Calculations on hexagonal-diamond germanium (strained +3.6% in shear between [11-20] and [0001]) with Tersoff (force field) yield a lowest optical phonon frequency at Γ (imaginary shown as negative) of 108.7 1/cm.
With DFT-LDA, we obtain for ordered Sn0.25Ge0.75 in P3m1, no. 156 a lowest optical phonon frequency at Γ (imaginary shown as negative) of 41.70 1/cm.
With PET-OMAD-S (machine-learned potential), we obtain for AuCuAl2 in P-3m1 a lowest optical phonon frequency at Γ (imaginary shown as negative) of 99.97 1/cm.
With PET-OMat-S (machine-learned potential), we obtain for B1 zirconium(III) nitride (+2% [111] uniaxial strain) a lowest optical phonon frequency at Γ (imaginary shown as negative) of 453.3 1/cm.
With MACE-MPA-0+D3(BJ) (machine-learned potential), we obtain for lead metastannate in Cmcm, no. 63 a lowest optical phonon frequency at Γ (imaginary shown as negative) of 48.88 1/cm.
Calculations on ZnTe in F-43m (-4.5% uniaxial strain along [110]) with DFT (PBEsol) yield a lowest optical phonon frequency at Γ (imaginary shown as negative) of 184.8 1/cm.
With r²SCAN+SOC, we obtain for HfO2 in P42/nmc a lowest optical phonon frequency at Γ (imaginary shown as negative) of 57.45 1/cm.
Calculations on TiMoN2 in P4/mmm, no. 123 with RPBE yield a lowest optical phonon frequency at Γ (imaginary shown as negative) of -220.8 1/cm.
Calculations on a nanosheet of cobaltous chloride (uniaxial strain of +1.5% parallel to the shortest primitive vector, no Poisson relaxation) with SevenNet-0 (machine-learned potential) yield a lowest optical phonon frequency at Γ (imaginary shown as negative) of 138.6 1/cm.
Calculations on BaFe2HfO6 in R3 with PET-OMat-S+D3(BJ) (machine-learned potential) yield a lowest optical phonon frequency at Γ (imaginary shown as negative) of 117.0 1/cm.
Calculations on 10H-carborundum in P3m1, no. 156 (biaxially strained by +2.4% in the (0001) plane) with DFT (PBEsol) yield a lowest optical phonon frequency at Γ (imaginary shown as negative) of 89.65 1/cm and a mean electronic dielectric constant ε∞ of 7.313. Experiment gives unstrained SiC (F-43m) an electronic permittivity of 6.52.
Calculations on PbSi2S in Cm, no. 8 with DFT-LDA yield a lowest optical phonon frequency at Γ (imaginary shown as negative) of 29.58 1/cm.
Calculations on Ru2Ni in P-62m, no. 189 with PET-OMat-S (machine-learned potential) yield a lowest optical phonon frequency at Γ (imaginary shown as negative) of 164.1 1/cm.
Calculations on ordered Si0.5Ge0.25Sn0.25 in R3m, no. 160 (+2.4% axial strain along [1-100] at fixed cross-section) with DFT (PBEsol) yield a lowest optical phonon frequency at Γ (imaginary shown as negative) of 59.34 1/cm.
Calculations on GeSi7 in P-4m2 (-3% biaxial strain in the (001) plane, other dimensions held) with GFN1-xTB (tight binding) yield a lowest optical phonon frequency at Γ (imaginary shown as negative) of 77.47 1/cm.
Calculations on fluorite-type silicon(IV) oxide in Fm-3m, no. 225 with DFT (PBE) yield a lowest optical phonon frequency at Γ (imaginary shown as negative) of 245.1 1/cm and a mean electronic dielectric constant ε∞ of 4.460. Experiment gives SiO2 (α-quartz, P3121) an electronic permittivity of 2.4.
Calculations on GeSiO4 in Cmmm (on the lattice of SnSiO4) with DFT (PBEsol) yield a lowest optical phonon frequency at Γ (imaginary shown as negative) of 167.0 1/cm.
Calculations on HfTa4C5 in C2/m with PET-OMAD-S (machine-learned potential) yield a lowest optical phonon frequency at Γ (imaginary shown as negative) of 93.54 1/cm.
With DFT (PBE), we obtain for Ge5Si in P3m1, no. 156 (at 0.5 GPa) a lowest optical phonon frequency at Γ (imaginary shown as negative) of 56.06 1/cm.
With PET-OMat-S (machine-learned potential), we obtain for PtPdTi2Ge4 in Pm, no. 6 a lowest optical phonon frequency at Γ (imaginary shown as negative) of 64.06 1/cm.
Calculations on LiHF2 in R-3m with DFT (PBE) yield a lowest optical phonon frequency at Γ (imaginary shown as negative) of 148.6 1/cm, a mean electronic dielectric constant ε∞ of 1.898, a directionally averaged long-wavelength refractive index of 1.378 and a birefringence n∥ − n⊥ relative to the optic axis of 0.099. In experiments on it, the refractive index is 1.319 (at 589 nm, middle principal value).
Calculations on YIn2AlN4 in I-4m2, no. 119 with PET-OMAD-S (machine-learned potential) yield a lowest optical phonon frequency at Γ (imaginary shown as negative) of -234.8 1/cm.
With PET-OMat-S+D3(BJ) (machine-learned potential), we obtain for In2Ga4AlSb7 in Imm2, no. 44 a lowest optical phonon frequency at Γ (imaginary shown as negative) of 30.43 1/cm.
Calculations on calcium titanium trioxide in P4mm, no. 99 with r2SCAN meta-GGA yield a lowest optical phonon frequency at Γ (imaginary shown as negative) of 142.4 1/cm, a mean electronic dielectric constant ε∞ of 4.958, a directionally averaged long-wavelength refractive index of 2.227 and a birefringence n∥ − n⊥ relative to the optic axis of -0.112. Experimentally, CaTiO3 (perovskite, Pnma) has an electronic permittivity of 6.3. Experimentally, CaTiO3 (perovskite, orthorhombic, Pnma) has a refractive index of 2.3 (single crystal, at 589 nm, mean refractive index) and a size of the birefringence of 0.002 (single crystal, at 589 nm).